DFT results

Task: estimate the r2SCAN+D3(BJ) result for tetragonal bismuth oxyiodide.
Answer: mass density 7.917 g/cm³, mean NN distance 2.685 Å, cell parameter a 3.994 Å and mean distance between the bismuth site and the 4 closest atoms 2.342 Å
In the lab, BiOI (P4/nmm) shows a density of 7.922 g/cm³ (tetragonal, 298 K) and a = 3.99, c = 9.21 Å (powder, 295 K, X-ray diffraction).

Q: What does HSE06 give for BaZnO2 (barium zincate) [Cmcm, orthorhombic]?
A: The computed E_gap is 3.88 eV.

Task: estimate the SevenNet-l3i5 (machine-learned potential) result for Al2In2Sb3As [P-4m2, tetragonal].
Answer: softest optical mode frequency at q = 0 (negative if unstable) 37.49 cm^-1

Q: What does r²SCAN give for InLiRb2Br2Cl4 [P-1, triclinic]?
A: The V/N is 29.1 Å³/atom.

Q: What does mBJ give for HgCuAgSiS4 [I-4, tetragonal]?
A: The computed lowest direct bandgap is 0.910 eV.

Task: estimate the r²SCAN result for AlCoPtTi [F-43m, cubic] (remark: not the ground state).
Answer: electronic density of states near the Fermi level (within about 0.2 eV) 0.205 states/eV per atom, mean magnitude of the group velocity on the Fermi surface 2.965 10⁵ m/s, near-EF spin polarization 84.50 % and maximum local spin moment 1.698 μ_B

Task: estimate the HSE06 result for Zn2Ni2PtCoTi2 [C222, orthorhombic].
Answer: B0 187 GPa

Q: What does TM give for B11 AgTi?
A: The computed E_gap is 0.00 eV.